First-principles data

Ga2SnGeS6 in Fdd2
functional: rVV10
unit-cell edge length a: 7.312 Å
b lattice parameter: 45.764 Å
unit-cell parameter c: 11.663 Å
experimental value: a = 7.229, b = 45.366, c = 11.607 Å (298 K, diffraction, on the paper's own axes)

vacancy-ordered double perovskite cesium tellurium bromide in Fm-3m
functional: SCAN
unit-cell edge length a: 11.000 Å
experimental value: a = 10.873 Å (diffraction)

antimony telluroiodide (SbTeI) in C2/m
functional: RPBE
remark: it relaxed far from the starting structure
unit-cell edge length a: 17.957 Å
b lattice parameter: 4.397 Å
unit-cell parameter c: 11.353 Å
lattice parameter β: 136.40 °
experimental value: a = 13.698, b = 4.229, c = 9.191 Å (monoclinic, single crystal, single-crystal XRD, on the paper's own axes)

tetragonal zircon bismuth vanadate in I41/amd
functional: PBE+D3
unit-cell edge length a: 7.329 Å
unit-cell parameter c: 6.459 Å
experimental value: a = 7.3, c = 6.457 Å (powder)

Pd3P2S8 in P-3m1
functional: r2SCAN+D3
unit-cell edge length a: 6.879 Å
unit-cell parameter c: 7.227 Å
experimental value: a = 6.836, c = 7.239 Å (diffraction)

KSb in P21/c
functional: DFT (PBEsol)
unit-cell edge length a: 7.133 Å
b lattice parameter: 6.948 Å
unit-cell parameter c: 13.306 Å
lattice parameter β: 114.97 °
experimental value: a = 7.156, b = 6.917, c = 13.355 Å (diffraction, on the paper's own axes)

iridium oxide (IrO2) in P42/mnm
functional: DFT-LDA
unit-cell edge length a: 4.433 Å
unit-cell parameter c: 3.136 Å
experimental value: a = 4.49, c = 3.14 Å (rutile)

zinc-blende cadmium sulfide in F-43m
functional: optB86b-vdW
unit-cell edge length a: 5.866 Å
experimental value: a = 5.82 Å (cubic, X-ray diffraction)

Heusler Ni2NbGa
functional: revPBE+D3
unit-cell edge length a: 5.891 Å
experimental value: a = 5.956 Å (experimental value quoted from Waki et al.)

Zn2In2S5 in R3m
functional: vdW-DF2
unit-cell edge length a: 4.019 Å
unit-cell parameter c: 47.543 Å
experimental value: a = 3.85, c = 46.27 Å (IIIa, 300 K)

chromium(II) orthosilicate (Cr2SiO4) in Fddd
functional: rev-vdW-DF2
unit-cell edge length a: 5.737 Å
b lattice parameter: 9.618 Å
unit-cell parameter c: 11.027 Å
experimental value: a = 5.701, b = 9.585, c = 11.165 Å (diffraction, on the paper's own axes)

Tl3TaS4 in I-43m
functional: DFT (PBEsol)
unit-cell edge length a: 7.600 Å
experimental value: a = 7.67 Å (diffraction)

beta-beryllium iodide
functional: DFT (PBE)
remark: it relaxed far from the starting structure
unit-cell edge length a: 13.243 Å
unit-cell parameter c: 21.244 Å
experimental value: a = 12.19, c = 21.325 Å (diffraction)

dysprosium vanadate (DyVO4) in I41/amd
functional: r2SCAN+D3
unit-cell edge length a: 7.099 Å
unit-cell parameter c: 6.257 Å
experimental value: a = 7.145, c = 6.31 Å (zircon type)

TmAu3 in Pmmn
functional: SCAN
unit-cell edge length a: 4.950 Å
b lattice parameter: 5.983 Å
unit-cell parameter c: 5.044 Å
experimental value: a = 5.068, b = 6.03, c = 4.93 Å (diffraction, on the paper's own axes)

rhombohedral boron carbide
functional: PBE+D3
unit-cell edge length a: 5.609 Å
unit-cell parameter c: 12.034 Å
experimental value: a = 5.6, c = 12.12 Å

L21 Ni2MnGa
functional: revPBE+D3
unit-cell edge length a: 5.720 Å
experimental value: a = 5.825 Å (L2_1, 298 K)

tetragonal cerium dicarbide
functional: PBE0
unit-cell edge length a: 3.874 Å
unit-cell parameter c: 6.469 Å
experimental value: a = 3.88, c = 6.46 Å (CaC2 type)

orthorhombic lithium gallium selenide
functional: r2SCAN meta-GGA
unit-cell edge length a: 6.878 Å
b lattice parameter: 8.278 Å
unit-cell parameter c: 6.591 Å
experimental value: a = 6.832, b = 8.237, c = 6.535 Å (diffraction, on the paper's own axes)

RbBi2 in Fd-3m
functional: BEEF-vdW
unit-cell edge length a: 9.809 Å
experimental value: a = 9.601 Å (C15 Cu2Mg type)

chalcopyrite copper aluminum diselenide in I-42d
functional: r2SCANh
unit-cell edge length a: 5.596 Å
unit-cell parameter c: 11.032 Å
experimental value: a = 5.617, c = 10.92 Å (chalcopyrite, 298 K)

spinel CuRh2S4
functional: SCAN
unit-cell edge length a: 9.787 Å
experimental value: a = 9.72 Å (spinel)

Fe2Mo3O8 in P63mc
functional: PBE0
unit-cell edge length a: 5.743 Å
unit-cell parameter c: 10.137 Å
experimental value: a = 5.782, c = 10.07 Å (single crystal, 300 K, synchrotron single-crystal XRD)

CdI2-type tin diselenide
functional: OFR2
unit-cell edge length a: 3.817 Å
unit-cell parameter c: 6.283 Å
experimental value: a = 3.811 Å (CdI2 type (C6))